DFT results

crystal & symmetry & case & method & remark & result & experiment \\
\hline
ordered GeSe$_{0.5}$Te$_{0.5}$ & No. 8 & (001) biaxial strain, ε = +3% & GW (G0W0 from r²SCAN) & - & calculated minimum direct energy gap 0.987 eV & - \\
MgGeO$_3$ & No. 146 & (0001) biaxial strain, ε = -3.6% & HSE06 & - & calculated minimum direct energy gap 4.993 eV; strain energy E$_s$ 38.37 meV per atom; mean in-plane normal stress in the tension-positive convention -18.47 GPa & unstrained MgGeO3 (Pbca): optical gap = 5.68 eV (polycrystal, 295 K, diffuse reflectance) \\
Ga$_2$AlP$_3$ & No. 21 & - & M11 & - & calculated minimum direct energy gap 6.212 eV & - \\
Zn$_2$OCl$_2$ & No. 70 & +1.5% strain applied along the [001] axis & PBEsol & - & calculated minimum direct energy gap 2.277 eV & - \\
KLiCdSe2 & C2/m & - & HSE06 & - & calculated minimum direct energy gap 2.430 eV; directionally averaged hole effective mass (harmonic mean) 0.636 m_0 & - \\
GeC & No. 156 & pressure: 2 GPa & HSE06 & - & calculated minimum direct energy gap 4.345 eV & - \\
BaGe$_2$O$_3$ & No. 15 & pressure: 2 GPa & evGW0@PBEsol & - & calculated minimum direct energy gap 3.119 eV; 50th-percentile optical transition energy 7.343 eV & - \\
ZrS2 & Fd-3m & - & evGW0@PBEsol & - & calculated minimum direct energy gap 1.495 eV & - \\
C$_7$H$_6$ClNO$_4$S & No. 2 & -1.5% strain applied along the [001] axis & HSE06+D3(BJ) & doubtful: the cell may not be fully relaxed & calculated minimum direct energy gap 3.641 eV & - \\
Cd5MgTe5S & Cm & on the lattice of Ca5MgTe5S & r2SCAN & - & calculated minimum direct energy gap 0.734 eV & - \\
Ge$_2$Se$_5$ & No. 12 & - & HSE06 & - & calculated minimum direct energy gap 1.680 eV & - \\
pavonite (AgBi$_3$S$_5$) & - & - & r²SCANh & - & calculated minimum direct energy gap 1.215 eV & band gap = 0.6 eV (polycrystal, 295 K, diffuse reflectance absorption edge) \\